Computed values

1. Cs₃O₆PrSb₂ in P3̄m1, #164: r2SCAN+rVV10 modulus of rigidity 23 GPa, modulus of elasticity 58 GPa
2. SbSeZr in Immm, #71: r2SCAN+rVV10 cell volume per atom 23.3 A^3/atom
3. MgMnCo4 in F-43m: r²SCAN incompressibility 144 GPa
4. BaF₁₀Zr₂ in C2/c, #15: r²SCAN cell volume per atom 15.4 A^3/atom; vs observed: volume 14.96 Å³/atom (diffraction)
5. O₇Sc₃W in C222₁, #20: r2SCAN+U heat of formation -3.31 eV per atom
6. CaMg3O4 in Cmmm: HSE06 calculated E_gap 5.81 eV
7. RbNa2YI6 in R3: diffusion Monte Carlo on cohesion (with LDA's fixed nodes) E_coh (DMC) 3.14 eV per atom
8. As₂LaNi in I4̄m2, #119: r²SCAN volumetric mass density 7.03 g/cc, formation energy with respect to competing phases 42 meV/atom, cohesion energy 4.61 eV per atom, density of states at the Fermi level 0.41 per eV per atom